DFT results

formula	space group	functional	G [GPa]	modulus of elasticity [GPa]	measured
MgZnAs4	F222	r2SCAN meta-GGA	25	64	-
monoclinic O3Tb2	C2/m	r2SCAN meta-GGA	68	179	-
monoclinic N4O3Si3Y2	P2_1	r2SCAN meta-GGA	98	246	-
cubic LiNPd2Zr3	Fd-3m	r2SCAN meta-GGA	61	161	-
CsHf8N10	P21/m	r2SCAN+rVV10	44	117	-
La4IrO7	C2/m	r2SCAN meta-GGA	53	139	-
tetragonal Hf2In4Sn	P4/mbm	DFT (PBEsol)	53	132	-
tetragonal NaP3Rh5	P4/nmm	r2SCAN meta-GGA	66	169	-
cubic Ga2O12Si3Yb3	Ia-3d	r2SCAN meta-GGA	84	213	-
delta3-MoN	-	DFT (PBEsol)	232	575	shear modulus 190 GPa (ultrasonic sound velocities)
RhGeTe	P21/c	r2SCAN+rVV10	75	187	-
monoclinic BaLaMgO6Sb	Pc	r2SCAN meta-GGA	77	194	-
tetragonal AgCdLiS4Si	I-4	r2SCAN+rVV10	17	45	-
monoclinic C5Ta5Zr	C2/m	r2SCAN meta-GGA	179	445	-
rhombohedral Co20Se42Ta	R-3	r2SCAN+rVV10	24	63	-
trigonal C10Ga3HgSnTa14	P3m1	r2SCAN meta-GGA	127	320	-
NaCaAlGeO5	P21	r2SCAN meta-GGA	46	120	-
Sc4SiS2	Cmcm	r2SCAN meta-GGA	52	132	-
RbAl6Si2F27	P63/mmc	r2SCAN meta-GGA	27	62	-
cubic Mg4Pd5Sb4	P-43m	r2SCAN+rVV10	38	100	-
tetragonal In2Se4Zn	I-4	r2SCAN+rVV10	20	51	-
Mn4AlBi4	I4/m	r2SCAN meta-GGA	16	43	-
tetragonal LaRu3Ta2	P4/mmm	DFT (PBEsol)	72	189	-
orthorhombic CMoW	Pca2_1	r2SCAN meta-GGA	167	428	-
monoclinic Ba2S4Sn	P2_1/c	r2SCAN meta-GGA	12	33	-
orthorhombic Ba2GeS4	Pnma	r2SCAN meta-GGA	12	31	-
rhombohedral GeI4Li2	R-3m	r2SCAN+rVV10	7	18	-
tetragonal Hf2SeSi2Te	P4mm	r2SCAN+rVV10	56	130	-
trigonal C8Sc3Zr6	P-31m	r2SCAN meta-GGA	133	316	-
orthorhombic AsLuO4	Cmcm	r2SCAN meta-GGA	43	108	-
orthorhombic Al2Cr3O12	Pbcn	r2SCAN meta-GGA	57	137	-
tetragonal ClPZn2	I-42d	r2SCAN meta-GGA	15	41	-